Calculated properties

* BaSrTi₂O₆ (space group P4mm, tetragonal), -1.5% biaxial strain in the (001) plane: rigid-ion Morse (force field) (remark: doubtful) V/N 12.3 A^3/atom
* GaAl₂BN₄ (space group Cm, monoclinic): GGA-PBEsol V/N 9.5 A^3/atom
* CuAu-type In₀.₅Ga₀.₅As: AM05 V/N 25.5 A^3/atom
* NbW (space group P21/m): PET-OMAD-S (machine-learned potential) V/N 16.5 A^3/atom
* MnSnSe₃ (space group R3, rhombohedral), spins ferromagnetic: GGA-PBE V/N 24.8 A^3/atom
* Sn2CSiO8 (space group Cmmm): GGA-PBE V/N 11.8 A^3/atom
* Hf₃SnO₈ (space group P4̄3m, cubic): r²SCAN V/N 10.9 A^3/atom
* Mg₂Cd₃STe₄ (space group Cm, monoclinic), -2.4% uniaxial strain along [010]: GGA-PBE V/N 32.7 A^3/atom
* ScAlN2 (space group P4/mmm), +1% biaxial strain in the (110) plane: GGA-PBE V/N 10.3 A^3/atom
* ilmenite-type AgSbO₃: PET-OMAD-S (machine-learned potential) V/N 13.7 A^3/atom; vs expt.: AgSbO3 (Fd-3m): volume 13.44 Å³/atom (298 K, diffraction)
* SiC (space group Cm, monoclinic): LDA V/N 10.2 A^3/atom; vs expt.: SiC (R3m): volume 10.36 Å³/atom (diffraction)
* TiTaNbCo₉ (space group P4mm, tetragonal): MACE-MPA-0 (machine-learned potential) V/N 12.0 A^3/atom
* ordered W₀.₅Mo₀.₅O₃ (space group Amm2, orthorhombic): GGA-PBEsol V/N 14.0 A^3/atom
* ordered CdSe₀.₅Te₀.₅ (space group R3m, rhombohedral): SevenNet-0 (machine-learned potential) V/N 33.1 A^3/atom
* ordered NiSi₀.₂₅Ge₀.₇₅ (space group Pm, monoclinic): GGA-PBEsol V/N 12.8 A^3/atom
* high-temperature tetragonal La₂NiO₄, at 2 GPa: GGA-PBE V/N 14.3 A^3/atom; vs expt.: La2NiO4 (I4/mmm) at ambient pressure: volume 13.52 Å³/atom (diffraction)
* D019 Mg₀.₂₅Cd₀.₇₅ (space group P6₃/mmc, hexagonal): r2SCAN+SOC V/N 21.0 A^3/atom; vs expt.: volume 21.22 Å³/atom (diffraction)
* InP: GFN1-xTB (tight binding) V/N 26.7 A^3/atom; vs expt.: volume 25.41 Å³/atom (diffraction)
* HfVO4 (space group Pc), +1% biaxial strain in the (001) plane: PET-OMat-S (machine-learned potential) V/N 11.0 A^3/atom
* Al5As4Sb (space group I-4m2), -0.5% biaxial strain in the (001) plane: GGA-PBEsol V/N 24.0 A^3/atom
* ordered Hf₀.₅Zr₀.₅N (space group C2/m, monoclinic), -1.2% uniaxial strain along [010]: GGA-PBE V/N 11.9 A^3/atom
* BaCaHf₂O₆ (space group P4/mmm, tetragonal), at 5 GPa: PET-OMat-S (machine-learned potential) V/N 13.9 A^3/atom
* OsTcO₆ (space group P4/mmm, tetragonal), at 16 GPa: PET-MAD-S 1.6 (machine-learned potential) V/N 12.2 A^3/atom
* SnGeSi₂O₈ (space group P3, trigonal): r²SCAN V/N 18.1 A^3/atom
* Sn₅C₃ (space group Pm, monoclinic), at 3 GPa: r²SCAN V/N 18.6 A^3/atom
* LiPtIn₂ (space group Fm3̄m, cubic): PET-OMAD-S (machine-learned potential) V/N 17.3 A^3/atom
* HfSnS₄ (space group P3m1, trigonal): PBE+D3(BJ) V/N 22.3 A^3/atom
* TaTiSi (space group P3₂12, trigonal): PET-OMat-S (machine-learned potential) V/N 16.0 A^3/atom
* delta-AuSn: LDA V/N 21.9 A^3/atom; vs expt.: volume 22.35 Å³/atom (diffraction)
* AuIn (space group P3m1, trigonal): PET-OMAD-S (machine-learned potential) (remark: doubtful: it relaxed to a cell whose proportions differ from the given one's by over 8%) V/N 20.9 A^3/atom
* K6Mn7O14 (space group R-3): PBE+U V/N 13.4 A^3/atom
* HfZrNb₂N₄ (space group P2/m, monoclinic), -1.6% biaxial strain in the (001) plane: GGA-PBEsol V/N 10.8 A^3/atom